{"formula": "MnP-type nickel monosilicide", "case": "-0.5% uniaxial deformation along [010]", "xc": "GFN1-xTB (tight binding)", "remark": "doubtful: it relaxed to a cell whose proportions differ from the given one's by over 8%", "atomic volume [Å³/atom]": 14, "observed": "unstrained NiSi (Pnma): volume 12.10 Å³/atom (diffraction)"}
{"formula": "monoclinic Cd₂SnZnO₄", "sg": "Pm, monoclinic", "case": "-1.2% biaxial strain parallel to (001)", "xc": "PBE+D3(BJ)", "atomic volume [Å³/atom]": 15}
{"formula": "tetragonal ordered Sn₀.₅Ge₀.₂₅Si₀.₂₅", "sg": "P4̄m2, tetragonal", "case": "+0.5% uniaxial deformation along [110]", "xc": "LAK", "atomic volume [Å³/atom]": 30}
{"formula": "Zn2GeSiN4", "sg": "Pc", "case": "-0.5% uniaxial strain along [001]", "xc": "PET-OMat-S (machine-learned potential)", "atomic volume [Å³/atom]": 11}
{"formula": "SnGeSiO6", "sg": "P2", "xc": "DFT-PBE", "atomic volume [Å³/atom]": 18}
{"formula": "orthorhombic CoPtNi₂", "sg": "Pmmm, orthorhombic", "xc": "EAM (force field)", "atomic volume [Å³/atom]": 12}
{"formula": "19H-silicon carbide", "sg": "P3m1, trigonal", "case": "+1.5% biaxial strain parallel to (0001)", "xc": "non-SCC DFTB (tight binding)", "atomic volume [Å³/atom]": 11, "observed": "unstrained SiC (P3m1): volume 10.34 Å³/atom (diffraction)"}
{"formula": "orthorhombic TaMo₃S₈", "sg": "Imm2, orthorhombic", "xc": "DFT (LDA)", "atomic volume [Å³/atom]": 17}
{"formula": "TiTaSi2", "sg": "P-6m2", "case": "-1.2% biaxial strain in the (010) plane", "xc": "PET-OMAD-S (machine-learned potential)", "atomic volume [Å³/atom]": 15}
{"formula": "orthorhombic HfZr₂O₆", "sg": "Immm, orthorhombic", "xc": "PET-OMat-S (machine-learned potential)", "atomic volume [Å³/atom]": 11}
{"formula": "Co4OF6", "sg": "Ccce", "xc": "PBE+U", "atomic volume [Å³/atom]": 11}
{"formula": "AlTaO4", "sg": "Cm", "case": "Cm order with 50% unlike pairs", "xc": "DFT (r2SCAN)", "atomic volume [Å³/atom]": 13, "observed": "AlTaO4 (C2/m): volume 11.73 Å³/atom (diffraction)"}
{"formula": "monoclinic KFeSe₂", "sg": "C2/c, monoclinic", "case": "-1.5% biaxial strain parallel to (001)", "xc": "DFT-PBEsol", "atomic volume [Å³/atom]": 25}
{"formula": "orthorhombic Nb₂CN", "sg": "Pmm2, orthorhombic", "case": "-1% biaxial strain parallel to (100)", "xc": "DFT-PBE", "atomic volume [Å³/atom]": 11}
{"formula": "tetragonal Ba₂NbSnO₆", "sg": "P4/mmm, tetragonal", "xc": "DFT-PBEsol", "atomic volume [Å³/atom]": 14}
{"formula": "GeSb2Se2Te2", "sg": "I-4m2", "xc": "DFT (r2SCAN)", "atomic volume [Å³/atom]": 28}
{"formula": "hexagonal cobalt(II) selenide", "sg": "P6₃/mmc, hexagonal", "xc": "CHGNet 0.3.0 (machine-learned potential)", "remark": "doubtful: it relaxed to a cell whose proportions differ from the given one's by over 8%", "atomic volume [Å³/atom]": 14, "observed": "volume 15.12 Å³/atom (diffraction)"}
{"formula": "pseudocubic cadmium indium selenide", "xc": "DFT (LDA)", "atomic volume [Å³/atom]": 27}
{"formula": "trigonal YScInN₃", "sg": "P3m1, trigonal", "xc": "DFT-PBE", "atomic volume [Å³/atom]": 13}
{"formula": "WMo2Si6", "sg": "C222", "case": "-2.4% uniaxial strain along [001]", "xc": "DFT-PBE", "atomic volume [Å³/atom]": 13}
{"formula": "wurtzite gallium phosphide", "xc": "GFN1-xTB (tight binding)", "atomic volume [Å³/atom]": 23, "observed": "GaP (F-43m): volume 20.24 Å³/atom (diffraction)"}
{"formula": "trigonal B₃NPAs", "sg": "P3m1, trigonal", "xc": "DFT-PBE", "atomic volume [Å³/atom]": 11}
{"formula": "orthorhombic perovskite barium titanate", "xc": "DFT (LDA)", "atomic volume [Å³/atom]": 12, "observed": "volume 12.85 Å³/atom (diffraction)"}
{"formula": "cubic tantalum", "sg": "Fm3̄m, cubic", "xc": "EAM (force field)", "atomic volume [Å³/atom]": 18, "observed": "Ta (P-421m): volume 18.44 Å³/atom (295 K, diffraction)"}